{"compound": "PbSn2Ti3Zr3", "space_group": "P-62m", "method": "PET-OMat-S (machine-learned potential)", "volume per atom [Å^3/atom]": 21}
{"compound": "Pb3GeO5", "space_group": "P-43m", "experimental value": "Pb3GeO5 (P21): volume 16.69 Å³/atom (diffraction)", "method": "PBEsol", "volume per atom [Å^3/atom]": 17}
{"compound": "InFe6Ge", "space_group": "P4/mmm", "method": "PBEsol", "volume per atom [Å^3/atom]": 12}
{"compound": "Nb6InSn", "space_group": "Pm-3", "method": "r2SCAN", "volume per atom [Å^3/atom]": 19}
{"compound": "PtMn2Ti", "space_group": "P4/mmm", "system": "parallel spin alignment", "method": "LDA", "volume per atom [Å^3/atom]": 13}
{"compound": "Ru6CoAl", "space_group": "Pm-3", "method": "MACE-MPA-0 (machine-learned potential)", "volume per atom [Å^3/atom]": 14}
{"compound": "PbSnO3", "space_group": "P4/mbm", "experimental value": "PbSnO3 (Fd-3m): volume 15.39 Å³/atom (diffraction)", "method": "PBEsol", "volume per atom [Å^3/atom]": 13}
{"compound": "AgTa", "space_group": "Pm-3m", "method": "PET-OMat-S (machine-learned potential)", "volume per atom [Å^3/atom]": 18}
{"compound": "Pb2AcNaS4", "space_group": "Fmmm", "method": "PBEsol", "volume per atom [Å^3/atom]": 26}
{"compound": "PbInScI6", "space_group": "P312", "method": "WC", "volume per atom [Å^3/atom]": 41}
{"compound": "IrPd4RuSi3", "space_group": "Amm2", "method": "r2SCAN", "volume per atom [Å^3/atom]": 14}
{"compound": "Zn3Mg5La2", "space_group": "C2", "method": "r2SCAN", "volume per atom [Å^3/atom]": 24}
{"compound": "ScY3O6", "space_group": "R3", "system": "+1.6% axial strain in the [0001] direction", "method": "r2SCAN", "volume per atom [Å^3/atom]": 14}
{"compound": "EuLi2GeS4", "space_group": "I-42m", "system": "-0.75% equibiaxial strain in (100)", "method": "PBEsol", "volume per atom [Å^3/atom]": 19}
{"compound": "B2 AuY", "space_group": "Pm-3m", "experimental value": "volume 22.54 Å³/atom (diffraction)", "method": "PBEsol", "volume per atom [Å^3/atom]": 22}
{"compound": "Nb3CaBa2O9", "space_group": "P-3m1", "method": "PBEsol", "volume per atom [Å^3/atom]": 13}
{"compound": "PdNbSi", "space_group": "Pnma", "method": "HSE12", "volume per atom [Å^3/atom]": 15}
{"compound": "Mo2W5Nb", "space_group": "I4/mmm", "method": "PET-OMat-S (machine-learned potential)", "volume per atom [Å^3/atom]": 16}
{"compound": "C7H3F2N", "space_group": "P21/m", "system": "at 6 GPa", "experimental value": "C7H3F2N (P21/m) at ambient pressure: volume 11.80 Å³/atom (172 K, diffraction)", "method": "PET-OMat-S+D3(BJ) (machine-learned potential)", "volume per atom [Å^3/atom]": 9}
{"compound": "IrO2", "space_group": "P42/mnm", "experimental value": "volume 10.68 Å³/atom (diffraction)", "method": "SCAN", "volume per atom [Å^3/atom]": 11}
{"compound": "NaCl", "space_group": "R3m", "experimental value": "NaCl (Fm-3m): volume 22.43 Å³/atom (diffraction)", "method": "r2SCAN", "volume per atom [Å^3/atom]": 29}
{"compound": "HgLi2GeS3Se", "space_group": "P1", "system": "ordered P1 structure with 50% unlike-atom pairs", "method": "PBEsol", "volume per atom [Å^3/atom]": 22}
{"compound": "BiHf2Sb3", "space_group": "Fmm2", "method": "PBEsol", "volume per atom [Å^3/atom]": 24}
{"compound": "AlCo3Ta2", "space_group": "Cmmm", "method": "PBEsol", "volume per atom [Å^3/atom]": 13}